SnSi3CGe3 (R3m) by GGA-PBE => calculated E_gap 0.0 eV
Au5CuSn2 (Pmm2, no. 25) by r²SCAN => calculated E_gap 0.0 eV
MoSe2, 2D form, in the unit cell of MoS2 by HSE06 => calculated E_gap 1.9 eV
BAlN2 (P3m1) by GW (G₀W₀@PBE) => calculated E_gap 5.4 eV
O3-NaO2Sc (R-3m, no. 166) by GGA-PBEsol => calculated E_gap 4.0 eV
Mo2TiN3 (P-6m2) by GGA-PBEsol => calculated E_gap 0.0 eV
GeO2Zn (P3m1, no. 156), pressurized to 10 GPa by GGA-PBE => calculated E_gap 0.0 eV
Si4TaV (P2, no. 3), under biaxial strain of +3% in the (001) plane by GGA-PBEsol => calculated E_gap 0.0 eV
tetragonal O3PbTi (P4mm, no. 99), under biaxial strain of +1% in the (001) plane by GW (G₀W₀@PBE) => calculated E_gap 3.4 eV
beta-Ge3N4 (P6_3/m, no. 176), under biaxial strain of -1% in the (0001) plane by HSE06@PBE => calculated E_gap 3.3 eV
MnFePd3Ni3 (P4mm), -0.5% biaxial strain in the (001) plane by LDA => calculated E_gap 0.0 eV
2H-AsIn, under biaxial strain of +2.4% in the (11-20) plane by HSE06 (remark: doubtful: the step to a band edge, which was taken from another method's bands, may not hold here) => calculated E_gap 0.0 eV [observed: AsIn (wurtzite, P63mc): band gap = 0.48 eV (nanostructure, 10 K, polarized photocurrent spectroscopy)]